1. tetragonal zinc(II) selenide (space group P4_2/mnm, No. 136), under biaxial strain of -0.75% in the (100) plane: DFT (LDA) calculated bandgap energy 1.15 eV [observed: unstrained ZnSe (phase not stated): band gap 2.7 eV (300 K, direct; zincblende and wurtzite not distinguished)]
2. monoclinic As3F3In2Sc2 (space group C2, No. 5), at the lattice parameters of Sc2In2P3F3: DFT-r2SCAN strong-absorption edge at α = 10 × 10⁴ cm⁻¹ 1.603 eV, power reflection coefficient at 589 nm 37.56 %, refractive index at 589 nm 3.678, extinction coefficient at 589 nm 1.296, refractive index at 193 nm 1.331, extinction coefficient at 193 nm 1.560
3. rhombohedral B3Fe2Ni (space group R32, No. 155), at the lattice parameters of Fe2RuB3: DFT-r2SCAN C13 162.2 GPa, C33 274.9 GPa, C44 162.2 GPa, maximum local spin moment 1.391 μ_B, polycrystalline Poisson's ratio ν (Hill average) 0.314, longitudinal wave velocity of the polycrystalline aggregate 6.544 km/s
4. monoclinic Ag2SbSe4Sn (space group P2/m, No. 10): r2SCAN+rVV10 electronic density of states near the Fermi level (within about 0.2 eV) 0.210 states/eV per atom
5. orthorhombic AlLiScSn (space group Pmmm, No. 47), at the lattice parameters of ScAgAlSn: DFT-HSE06 calculated bandgap energy 0.00 eV
6. tetragonal calcium thiogallate (space group I422, No. 97): DFT-r2SCAN directionally averaged hole effective mass (harmonic mean) 0.780 mₑ
7. orthorhombic Ge3OTi4 (space group Cmmm, No. 65): DFT-PBEsol formation energy from the elements -0.88 eV atom⁻¹
8. hexagonal AsC2SeZr4 (space group P-6m2, No. 187), at the lattice parameters of Ti4C2AsSe: DFT-HSE06 calculated bandgap energy 0.00 eV
9. orthorhombic CrN3Nb3 (space group Immm, No. 71): DFT-r2SCAN crystal density 7.833 g/cm3, mean nearest-neighbour distance 2.098 angstrom, lattice constant a 4.345 angstrom, lattice parameter b 4.359 angstrom, unit-cell edge length c 8.342 angstrom, ⟨d_NN⟩ (Cr site, 4-fold coordination) 2.089 angstrom
10. cubic Ni2Y (space group Fd-3m, No. 227): r2SCAN+rVV10 calculated bandgap energy 0.00 eV
11. C30H12O4 (space group P-1), at 2 GPa: rVV10 calculated E_g (direct) 1.292 eV [observed: C30H12O4 (P-1): optical gap 2.2 eV (film, UV-vis absorption onset)]
12. monoclinic Au2Cs3NaSb2 (space group Pm, No. 6): DFT-r2SCAN calculated E_g (direct) 1.178 eV
13. Cu2MnGa (space group Fm-3m), spins tetrahedral: DFT-PBEsol (remark: doubtful) magnetic moment 0.00 μB per atom
14. H6SeSBr2 (space group R3m), +1% biaxial strain in the (0001) plane, other dimensions held: r2SCAN+D3(BJ) (remark: doubtful: it relaxed to a cell whose proportions differ from the given one's by over 8%) calculated bandgap energy 4.70 eV
15. hexagonal B2CeFe3 (space group P6/mmm, No. 191): WC electronic density of states near the Fermi level (within about 0.2 eV) 1.121 states/eV per atom, maximum local spin moment 0.000 μ_B
16. tetragonal Al8V (space group I4/mmm, No. 139): DFT-HSE06 magnetic moment 0.26 μB per atom
17. CrFCl2 (space group Immm), +2% biaxial strain in the (001) plane, other dimensions held: rev-vdW-DF2 (remark: doubtful) CBM effective mass 1.07 mₑ
18. PS3F (space group Pc), +3.6% biaxial strain in the (100) plane, other dimensions held: HSE06+D3 calculated E_g (direct) 3.512 eV, directionally averaged hole effective mass (harmonic mean) 1.498 mₑ
19. trigonal Ag2GaInO4 (space group P312, No. 149): DFT-r2SCAN optical transition energy (median) 5.534 eV, relative energy vs. P-3m1 ordering -28.85 meV per atom
20. rhombohedral BNi4 (space group R-3m, No. 166): DFT-PBEsol magnetic moment 0.12 μB per atom
21. WPd4 (space group I4/m): RPA@r2SCAN (remark: doubtful: it includes the strain energy of another functional's geometry) formation energy from the elements -0.10 eV atom⁻¹
22. monoclinic Ca2Co2N3 (space group C2/m, No. 12), pressure: 10 GPa: PBEsol+DMFT largest long-lived d-shell local moment in the paramagnetic state 0.401 μ_B, max. instantaneous d moment 1.629 μ_B, quasiparticle mass renormalisation 1.496
23. tetragonal Al2FeHf2Ir2Mn (space group P-4m2, No. 115): DFT-PBEsol electronic density of states near the Fermi level (within about 0.2 eV) 0.653 states/eV per atom, near-E_F spin polarization -83.28 %, maximum local spin moment 0.966 μ_B, MAE (positive for easy axis) -0.060 meV per atom, MAE density (easy axis if positive) -0.670 MJ/m³, orbital contribution to the magnetic moment of the most magnetic element 0.064 μ_B
24. tetragonal MoRh8 (space group I4/mmm, No. 139): MS-PBEl (remark: doubtful: it includes the strain energy of another functional's geometry) formation energy from the elements -0.13 eV atom⁻¹